- L12 TiPd3: r2SCAN cell volume per atom 14.7 Å³/atom [experiment: volume 13.94 Å³/atom (diffraction)]
- cubic Nb6GePt (Pm-3): LAK cell volume per atom 17.8 Å³/atom
- Ca2NbO3 (C2/m): r2SCAN cell volume per atom 12.4 Å³/atom
- monoclinic Ti3WAl4 (C2/m): PBEsol cell volume per atom 15.5 Å³/atom
- rhombohedral ordered Ga0.6Al0.4P0.4Sb0.6 (R3m): r2SCAN cell volume per atom 25.3 Å³/atom
- hexagonal Na3P (P63/mmc): LDA cell volume per atom 21.9 Å³/atom [experiment: volume 23.32 Å³/atom (165 K, diffraction)]
- monoclinic Mg2TaN3 (C2/m): PBEsol cell volume per atom 10.3 Å³/atom
- 1T-hafnium(IV) selenide (P-3m1), uniaxial [11-20] strain of -1.6%: PET-OMAD-S+D3(BJ) (machine-learned potential) cell volume per atom 22.3 Å³/atom
- orthorhombic H5NCl2 (Imm2): LDA cell volume per atom 12.4 Å³/atom
- In2Ga2AlAs2Sb3 (Cm): MACE-MPA-0+D3(BJ) (machine-learned potential) cell volume per atom 28.4 Å³/atom
- tetragonal RbLiMgSe2 (I-4m2): optB86b-vdW cell volume per atom 25.8 Å³/atom
- tetragonal MoPtAl2 (P4/mmm), ε_biax = -2% in the (001) plane: r2SCAN cell volume per atom 14.5 Å³/atom
- beta-Ga2O3 (C2/m), at 15 GPa: r2SCAN cell volume per atom 9.8 Å³/atom [experiment: Ga2O3 (C2/m) at ambient pressure: volume 10.44 Å³/atom (273 K, diffraction)]
- tetragonal ordered SrMo2Si0.5Ge1.5C (I4mm): PBEsol cell volume per atom 16.7 Å³/atom
- rhombohedral RuCuBi2O6 (R3), under 2 GPa: optPBE-vdW (remark: not the ground state) cell volume per atom 12.9 Å³/atom
- monoclinic In2PbGeTe2 (Cm), ε_biax = +3% in the (001) plane: LDA cell volume per atom 34.4 Å³/atom
- monoclinic Rb2NaRhI4Br2 (C2/m): r²SCAN+D3(BJ) cell volume per atom 36.1 Å³/atom
- monoclinic Hf2ZrTi3N6 (C2/m), uniaxial [100] strain of -1.6%: r²SCAN+SOC cell volume per atom 10.6 Å³/atom
- hexagonal KInO2 (P63/mmc), ε_biax = +2% in the (11-20) plane: r²SCAN+D4 cell volume per atom 14.8 Å³/atom
- hexagonal Ti4AuSnC2 (P-6m2): r2SCAN cell volume per atom 14.4 Å³/atom
- trigonal calcium magnesium nitride (P-3m1): PBEsol cell volume per atom 13.0 Å³/atom
- tetragonal YRu2GeAs (I4mm): HSE06 cell volume per atom 17.3 Å³/atom
- orthorhombic CsAuS (Cmcm): r2SCAN cell volume per atom 34.1 Å³/atom
- L10 VIr: optB88-vdW cell volume per atom 13.9 Å³/atom [experiment: volume 13.79 Å³/atom (diffraction)]
- monoclinic ordered CuAlS0.5Se1.5 (C2): rSCAN cell volume per atom 20.7 Å³/atom
- cubic mercury(II) telluride (F-43m), ε_biax = +1.5% in the (110) plane: Stillinger-Weber (force field) cell volume per atom 34.2 Å³/atom [experiment: unstrained HgTe (F-43m): volume 33.85 Å³/atom (diffraction)]
- tetragonal TiNbVBi (I4/mmm), ε_biax = +1% in the (100) plane: r2SCAN cell volume per atom 18.4 Å³/atom
- orthorhombic Ba2Au2Sn (Immm), ε_biax = -3% in the (100) plane: PBEsol cell volume per atom 28.2 Å³/atom
- hexagonal SrHOI (P63mc): PET-OMat-S (machine-learned potential) cell volume per atom 23.3 Å³/atom
- tetragonal ScInBiO2 (I4mm), ε_biax = +2.4% in the (001) plane: r2SCAN cell volume per atom 18.9 Å³/atom
- rutile molybdenum(IV) oxide: SCAN cell volume per atom 11.4 Å³/atom [experiment: volume 11.02 Å³/atom (diffraction)]
- orthorhombic In4NAs3 (Amm2), ε_biax = -2.25% in the (001) plane: r2SCAN cell volume per atom 24.4 Å³/atom